{"formula": "CaAuGe", "sg": "P-6m2", "xc": "DFT-r2SCAN", "volume [Å³ per atom]": 21, "experiment": "CaAuGe (Pnma): volume = 20.76 Å³/atom (diffraction)"}
{"formula": "tetragonal TlYTe2", "sg": "I4/mcm", "xc": "DFT-HSE06", "calculated band gap [eV]": 1.7}
{"formula": "rhombohedral TiW4", "sg": "R-3m", "xc": "DFT-PBE", "net magnetic moment [μB per atom]": 0.0}
{"formula": "orthorhombic Re3B", "sg": "Cmcm", "xc": "DFT-PBE", "formation energy [eV per atom]": -0.2}
{"formula": "cubic Ta2Ru6B", "sg": "Fm-3m", "xc": "DFT-r2SCAN", "volume [Å³ per atom]": 14}
{"formula": "monoclinic HB3O5", "sg": "Pc", "xc": "DFT-PBE", "density [g/cm³]": 2.89, "cohesive energy [eV/atom]": 6.13}
{"formula": "cubic IrTeBr", "sg": "P213", "xc": "optB86b-vdW", "net magnetic moment [μB per atom]": 0.0}
{"formula": "monoclinic LaY3I6", "sg": "Cm", "xc": "r²SCAN+rVV10", "formation energy [eV per atom]": -1.3}
{"formula": "rhombohedral HgHf(BO3)2", "sg": "R-3", "xc": "DFT-HSE06", "calculated band gap [eV]": 4.0}
{"formula": "hexagonal Ti4VS5", "sg": "P-6m2", "xc": "DFT-r2SCAN", "formation energy [eV per atom]": -1.5}
{"formula": "orthorhombic Li2CdSnS4", "sg": "Pmn21", "xc": "DFT-r2SCAN", "density [g/cm³]": 3.39, "energy above competing phases [meV/atom]": -24, "cohesive energy [eV/atom]": 3.43}
{"formula": "L12 Fe3Ge", "xc": "DFT-r2SCAN", "largest atomic moment [μB]": 2.73, "magnetisation [T]": 1.85, "size of the spin polarisation at Fermi level [%]": 19, "lead of parallel spins over the best other order [meV per magnetic atom]": 157, "experiment": "ordered moment = 2.2 μB (for Fe, by magnetisation measurements), saturation moment per atom = 1.65 μB (cubic L1_2 (ε1), 0 K)"}
{"formula": "NaOH·4H2O", "sg": "Pm", "xc": "r²SCAN+rVV10", "formation energy [eV per atom]": -1.1}
{"formula": "rhombohedral YCrF6", "sg": "R-3", "xc": "DFT-r2SCAN", "bulk modulus [GPa]": 11}
{"formula": "Mo5RuH5", "sg": "P3m1", "xc": "DFT-r2SCAN", "shear modulus [GPa]": 134, "Young's modulus [GPa]": 347}
{"formula": "hexagonal LiV4S8", "sg": "P63/mmc", "xc": "DFT-PBEsol", "volume [Å³ per atom]": 17}